Pb4V2O4(Se2O5)(SeO3)4 (Fdd2): theory against experiment

Volume. Experiment gives 15.07 Å³/atom (296 K, diffraction). Calculations give 15.12 Å³/atom with rev-vdW-DF2, 17.02 Å³/atom with B3LYP, 14 Å³/atom with DFT (LDA), 14.94 Å³/atom with vdW-DF3-opt2, 14.68 Å³/atom with r2SCAN+rVV10, 16.05 Å³/atom with PBE0, 14.76 Å³/atom with HSE06+D3, 15 Å³/atom with optB86b-vdW, 16.61 Å³/atom with DFT-PBE, 15.33 Å³/atom with rVV10, 14.9 Å³/atom with r2SCAN+D4, 15.29 Å³/atom with DFT-r2SCAN, 14.86 Å³/atom with r2SCAN+D3 and 15.05 Å³/atom with DFT-PBEsol.